First-principles data

| formula | space group | system | theory | result | lab value |
|---|---|---|---|---|---|
| Zr₂S₃ | C2/m, No. 12 | [100] axis strained uniaxially by -2.25% | PBEsol | N(E) within ~0.2 eV of EF 0.429 states/eV per atom; ΔE vs. the undeformed cell 3.899 meV per atom; tension-positive uniaxial stress -2.847 GPa | - |
| Mo5Al2C2N | R-3m | at 10 GPa | TASK | N(E) within ~0.2 eV of EF 0.805 states/eV per atom | - |
| B19 AuTi | Pmma, No. 51 | [010] axis strained uniaxially by -0.75% | LDA (VWN) | N(E) within ~0.2 eV of EF 1.224 states/eV per atom; Fermi velocity averaged over the Fermi surface 2.613 10⁵ m/s; spin polarisation near the Fermi level 2.08 %; highest spin moment of any atom 0.335 μ_B | unstrained AuTi (orthorhombic Pmma): ordered moment 0.15 μB (for Ti, neutron diffraction) |
| Zr₄TiHfSi₄ | P4/m, No. 83 | under biaxial strain of +2% in the (001) plane, other dimensions fixed | PBEsol | N(E) within ~0.2 eV of EF 0.901 states/eV per atom; ΔE vs. the undeformed cell 14.71 meV per atom; mean in-plane normal stress in the tension-positive convention 6.364 GPa | - |
| CrRh5 | P4/mmm | +2.4% uniaxial strain along [100] | r2SCAN | N(E) within ~0.2 eV of EF 1.122 states/eV per atom; ΔE vs. the undeformed cell 9.361 meV per atom; tension-positive uniaxial stress 9.392 GPa | - |
| BiZn₂CdSb | P-3m1, No. 164 | - | HSE06 | N(E) within ~0.2 eV of EF 0.227 states/eV per atom | - |
| CuSe | I4/m, No. 87 | same cell size and shape as AuSe | LDA | N(E) within ~0.2 eV of EF 0.493 states/eV per atom | - |
| Ir₃Cr | Pm-3m, No. 221 | [111] axis strained uniaxially by -0.75% | WC | N(E) within ~0.2 eV of EF 0.724 states/eV per atom; Fermi velocity averaged over the Fermi surface 5.702 10⁵ m/s; spin polarisation near the Fermi level 39.81 %; highest spin moment of any atom 1.619 μ_B | - |